Computed values

Crystal  Symmetry  System  Theory  V/N [Å3/atom]  observed
tungsten phosphide  Fm$\bar{3}$m, No. 225  under 10 GPa pressure  DFT-PBE  14.6  WP (Pnma) at ambient pressure: volume 14.39 Å³/atom (diffraction)
Sc$_{4}$InBP$_{6}$  P3m1, No. 156  -  DFT-PBEsol  21.6  -
tetragonal perovskite strontium hafnate  -  ε$_{biax}$ = -0.75% in the (001) plane  DFT-PBEsol  13.4  -
NiAl$_{2}$  P2$_{1}$/m, No. 11  -  DFT-PBEsol  13.3  -
Ga$_{2}$AlP$_{2}$As  P3m1, No. 156  +2% uniaxial deformation along [1$\bar{1}$00]  GFN1-xTB (tight binding)  22.5  -
ordered Ga$_{0.5}$Al$_{1.5}$NAs  R3m, No. 160  -  PET-OMAD-S (machine-learned potential)  16.0  -
HfN  F-43m  -  DFT-PBE  14.9  HfN (Fm-3m): volume 11.53 Å³/atom (diffraction)
TaWCN  Cm, No. 8  +4.5% uniaxial deformation along [010]  SevenNet-0 (machine-learned potential)  11.2  -
K2NbCl3Br3  R3m  -  MACE-MPA-0 (machine-learned potential)  32.1  -
NaCa$_{2}$Ta$_{3}$O$_{10}$  P4/mmm, No. 123  -  MACE-MPA-0 (machine-learned potential)  14.5  -
La2YLuO6  P3m1  P3m1 order with 10% unlike pairs  SevenNet-0 (machine-learned potential)  15.0  -
yttrium dicarbide  P6/mmm, No. 191  -  DFT-PBE  10.8  YC2 (I4/mmm): volume 13.95 Å³/atom (diffraction)
lithium niobate  R$\bar{3}$, No. 148  ordering with R3 symmetry, 57% of pairs unlike  DFT-PBEsol  14.5  LiNbO3 (R3c): volume 10.62 Å³/atom (293 K, diffraction)
CuAl  Pm$\bar{3}$m, No. 221  -  EAM (force field)  14.0  CuAl (C2/m): volume 14.03 Å³/atom (diffraction)
Ga$_{2}$NP  R3m, No. 160  under 12 GPa pressure  PET-MAD-S 1.6 (machine-learned potential)  14.3  -
GaAlO$_{3}$  R3c, No. 161  ε$_{biax}$ = -0.75% in the (0001) plane  PET-OMat-S+D3(BJ) (machine-learned potential)  9.1  -